Computed values

Q: What does AM05 give for Nd3Ni13B2 (P6/mmm, hexagonal) (remark: 4f moments left out)?
A: The Ni spin magnetic moment m_s is 0.22 μ_B.

When ZnAl2O4 (Fd-3m) is measured, the static permittivity is 8.71 (spinel, ceramic, microwave frequency, spark plasma sintered).
Q: What does r²SCAN0 give for gahnite (zinc aluminate)?
A: The static dielectric constant ε_0 is 8.2.

When AlN (P63mc) is measured, the shear modulus is 131 GPa, the Young's modulus is 345 GPa (hexagonal), the Poisson's ratio is 0.25 (ceramic, hot-pressed), the C11 is 390 GPa (wurtzite), the C12 is 149 GPa (wurtzite, 298 K) and the C13 is 98.9 GPa (single crystal, 300 K).
Task: estimate the r²SCAN result for aluminum nitride.
Answer: isotropic modulus of rigidity 133 GPa, orientation-averaged Young's modulus 329 GPa, isotropic transverse contraction ratio 0.239, elastic modulus C11 408 GPa, elastic modulus C12 138 GPa and elastic modulus C13 105 GPa

Measurements on NaVO3 (C2/c) find a formation enthalpy of -1150 kJ/mol.
Q: What does r²SCAN+rVV10 give for alpha-sodium metavanadate (C2/c, monoclinic)?
A: The formation energy is -2.52 eV per atom.

Experimentally, Cd2GeO4 (Pnma) has a volume of 13.54 Å³/atom (diffraction).
Task: estimate the vdW-DF-cx result for olivine-type Cd2GeO4 (Pnma).
Answer: cell volume per atom 13.7 Å³/atom

In experiments on SnCl2 (Pnma), the band gap is 3.9 eV.
Q: What does G0W0 from HSE06 give for PbCl2-type stannous chloride (lattice parameters and atomic positions from r2SCAN+rVV10)?
A: The computed direct gap E_g^dir is 5.23 eV.

Experimentally, CdTeO3 (Pnma) has a = 7.458, b = 14.522, c = 11.046 Å (293 K, diffraction, on the paper's own axes).
Task: estimate the MS2 result for β-CdTeO3 (Pnma).
Answer: unit-cell parameter a 7.436 Å, lattice parameter b 14.518 Å and lattice parameter c 11.044 Å

Experiment gives IrS2 (Pnma) an optical gap of 0.9 eV (298 K).
Q: What does PBE0 give for iridium disulfide (Pnma, orthorhombic) (geometry optimized with r2SCAN)?
A: The computed energy band gap is 1.81 eV.

Experiment gives Ag2MoO4 (Fd-3m) a formation enthalpy of -840.6 kJ/mol (298.15 K).
Q: What does r²SCAN+D4 give for beta-silver molybdate?
A: The formation energy is -1.34 eV per atom.

In experiments on SrClF (P4/nmm), a = 4.11 Å (E0_1 type).
Q: What does LAK give for matlockite-type strontium fluorochloride?
A: The unit-cell parameter a is 4.142 Å and the lattice parameter c is 6.998 Å.

As measured, NaCrSi2O6 (C2/c) has an ordered moment of 2.3 μB (for Cr).
Q: What does GGA-PBE give for NaCrSi2O6 (C2/c)?
A: The Cr spin magnetic moment m_s is 2.35 μ_B.

Q: What does optB88-vdW give for tetragonal CsPb2Br5 (I4/mcm)?
A: The formation energy is -1.24 eV per atom.

Q: What does r²SCAN+rVV10 give for C14 HfMn2 (P63/mmc, hexagonal)?
A: The cohesive energy E_coh is 4.74 eV per atom.

Experimentally, Ga2O3 (C2/m) has a bulk modulus of 182.6 GPa (single crystal, resonant ultrasound spectroscopy).
Q: What does RPBE give for beta-gallium oxide?
A: The B_0 is 145 GPa.

Task: estimate the r²SCAN result for YPtSb (F-43m).
Answer: formation energy -1.36 eV per atom

When PbTiO3 (P4mm) is measured, the formation enthalpy is -1191 kJ/mol (single crystal, 298 K, Knudsen effusion mass spectrometry with DSC heat capacities).
Q: What does r²SCAN give for tetragonal lead titanate (P4mm, tetragonal)?
A: The formation energy is -2.54 eV per atom.

Q: What does HSEsol give for skutterudite PrRu4P12?
A: The formation energy is -0.88 eV per atom.

Task: estimate the LDA result for cubic rubidium manganese fluoride.
Answer: cell volume per atom 14.0 Å³/atom

Experiment gives Ni2Si (Pnma) a Young's modulus of 160.88 GPa.
Task: estimate the r²SCAN0 result for Ni2Si (Pnma).
Answer: isotropic modulus of rigidity 86.9 GPa, orientation-averaged Young's modulus 230 GPa, isotropic transverse contraction ratio 0.325, elastic modulus C11 220 GPa, elastic modulus C12 192 GPa and elastic modulus C13 164 GPa

Task: estimate the revPBE+D3 result for Ru3Sn7 (Im-3m, cubic).
Answer: formation energy -0.24 eV per atom

Q: What does PBE+D3 give for LiMnPO4 (Pnma) (remark: D3 may have made this false)?
A: The ε_inf is 3.33.

Experiment gives BaSe (Fm-3m) a = 6.595 Å (quoted experimental value).
Task: estimate the optB86b-vdW result for rocksalt barium selenide.
Answer: unit-cell parameter a 6.591 Å

Experiment gives CoGa2O4 (spinel, Fd-3m) a refractive index of 1.999 (single crystal, at 600 nm, ellipsometry).
Q: What does HSE give for inverse spinel cobalt gallate (Imma, orthorhombic) (lattice parameters and atomic positions from r2SCAN+rVV10) (remark: on the structure from r²SCAN+rVV10, of the electrons alone, at long wavelengths)?
A: The RI is 1.97 and the birefringence Δn is 0.0225.

In experiments on GeS (Pnma), the volume is 20.54 Å³/atom (diffraction).
Task: estimate the revPBE result for α-germanium monosulfide (remark: it relaxed far from the starting structure).
Answer: cell volume per atom 36.2 Å³/atom

Experimentally, Rh2FeSn (I4/mmm) has a saturation moment per atom of 0.925 μB (tetragonally distorted Heusler, 4.2 K).
Task: estimate the revPBE result for tetragonal Heusler Rh2FeSn.
Answer: net magnetic moment μ 0.99 μB/atom

Measurements on Sc2O3 (Ia-3) find a formation enthalpy of -1870 kJ/mol.
Q: What does SCAN give for cubic scandium oxide?
A: The formation energy is -3.90 eV per atom.

In experiments on B6P (R-3m), the band gap is 3.3 eV (300 K, indirect).
Task: estimate the an optimally tuned hybrid result for boron subphosphide (R-3m, rhombohedral) (geometry optimized with r2SCAN).
Answer: computed energy band gap 3.45 eV

In experiments on AgGaS2 (I-42d), the C33 is 75.8 GPa (tetragonal, single crystal, 298 K), the C44 is 24.1 GPa (chalcopyrite, Brillouin scattering) and the C66 is 30.8 GPa (chalcopyrite, Brillouin scattering).
Q: What does GGA-PBE give for chalcopyrite silver gallium sulfide?
A: The elastic modulus C33 is 73.8 GPa, the elastic modulus C44 is 26.8 GPa and the elastic modulus C66 is 32.5 GPa.

When V6O13 (C2/m) is measured, a = 11.922, b = 3.68, c = 10.138 Å (on the paper's own axes).
Task: estimate the HSE06+D3 result for hexavanadium tridecaoxide (C2/m, monoclinic).
Answer: unit-cell parameter a 11.829 Å, lattice parameter b 3.624 Å, lattice parameter c 10.077 Å and crystallographic angle β 100.87 °

Q: What does r²SCAN0 give for GdPdBi (F-43m) (remark: in its own antiferromagnetic order)?
A: The net magnetic moment μ is 0.00 μB/atom.

Task: estimate the r²SCAN+D4 result for Zn4Si2O7(OH)2·H2O (Imm2, orthorhombic).
Answer: computed energy band gap 3.86 eV

Task: estimate the vdW-DF-cx result for K3CdB5O10 (P21/c, monoclinic).
Answer: unit-cell parameter a 7.540 Å, lattice parameter b 19.031 Å, lattice parameter c 8.364 Å and crystallographic angle β 119.81 °